CsAc2F7 (Cmmm), (100) surface, 7.8 Å film
functional: DFT-HSE06
calculated E_gap: 7.39 eV

Ba2Sr2Au2O (I4/mmm)
functional: DFT-PBEsol
calculated E_gap: 0.00 eV

Fe4Pt3Ni (P4/mmm), (110) surface, 7.5 Å film
functional: DFT-PBEsol
calculated E_gap: 0.00 eV

Ba3Ag2Sn2, (001) film, about 8 Å thick (on the ordered crystal's own axes), with In for the outermost Sn
functional: HSEsol
calculated E_gap: 0.00 eV

Ca2ZnNAs (P21/m), (100) surface, 6.3 Å film
functional: DFT-PBEsol
calculated E_gap: 0.36 eV

In4GaP2As3 (C2), (100) surface, 18.7 Å film
functional: HISS
calculated E_gap: 1.65 eV

IrB2 (Pmmn), (001) surface, 8.0 Å film
functional: DFT (LDA)
calculated E_gap: 0.00 eV

Ta5W4Pt (P4/mmm), (110) surface, 9.1 Å film
functional: DFT-HSE06
calculated E_gap: 0.00 eV

Ca6CoNiMn2O12 (R32)
functional: PBEsol+DMFT
remark: not the ground state
calculated E_gap: 1.98 eV

TaTiMn4Al2 (P4/mmm)
functional: PBEsol+DMFT
calculated E_gap: 0.00 eV

CuPdBiSe3 (P212121)
functional: HISS
calculated E_gap: 1.32 eV

In3Se2S2 (C2/m), (110) surface, 14.8 Å film
functional: DFT-HSE06
calculated E_gap: 0.75 eV

Sr2Mo3WS12 (C2)
functional: DFT-r2SCAN
calculated E_gap: 0.63 eV

In3Al2P5 (C2), (100) surface, 9.0 Å film
functional: DFT-PBEsol
calculated E_gap: 0.31 eV
experimental value: In3Al2P5 (alloy, P63mc): band gap = 2.23 eV (nanostructure, 300 K, photoluminescence)

delafossite AgAlO2 (R-3m)
functional: HISS
calculated E_gap: 3.58 eV
experimental value: band gap = 3.2 eV (3-layer polytype, powder, diffuse reflectance)

SrPtZn, (10-10) surface slab, about 12 Å thick (on the ordered crystal's own axes)
functional: DFT-HSE06
calculated E_gap: 0.00 eV

Zr4Al (I4/m)
functional: TM
calculated E_gap: 0.00 eV

In2GeSTe2 (P3m1)
functional: optPBE-vdW
calculated E_gap: 0.00 eV

RhPdGa (I4mm)
functional: DFT-HSE06
calculated E_gap: 0.00 eV

BaZn2Sb2 (P-3m1), (11-20) surface, 9.1 Å film
functional: HSE12s
calculated E_gap: 1.17 eV

Al3GaN3P (Pm)
functional: DFT-r2SCAN
calculated E_gap: 0.83 eV

Ta2Se (P4/nmm)
functional: HSE06+D3(BJ)
calculated E_gap: 0.00 eV
experimental value: band gap = 0 eV (a metal, no gap)

Mg2CdZnS4 (Cm)
functional: HSEsol
calculated E_gap: 3.14 eV

Hf4O5 (I4/m)
functional: DFT (LDA)
calculated E_gap: 0.00 eV

TaWC2, (11-20) surface slab, about 7 Å thick
functional: HISS
calculated E_gap: 0.00 eV

Nb2Te3 (C2/m), (100) surface, 6.2 Å film
functional: DFT-HSE06
calculated E_gap: 0.00 eV

La2Zr2O5Te2 (I4/mmm), (101) surface, 8.1 Å film
functional: DFT-HSE06
calculated E_gap: 1.79 eV

Cd2HgTe3 (Imm2), (100) surface, 9.2 Å film
functional: DFT-HSE06
calculated E_gap: 1.83 eV

ζ-V4C3
functional: r2SCAN+D3(BJ)-ATM
calculated E_gap: 0.00 eV

HfNbSn (I4/mmm), (001) surface, 7.6 Å film
functional: r2SCAN+rVV10
calculated E_gap: 0.00 eV

KLiZnTe2 (C2/m)
functional: optB86b-vdW+U
calculated E_gap: 1.56 eV

InP, (110) surface, 14.5 Å film
functional: DFT-HSE06
calculated E_gap: 1.73 eV
experimental value: bulk InP (zincblende, F-43m): band gap = 1.34 eV (300 K, direct)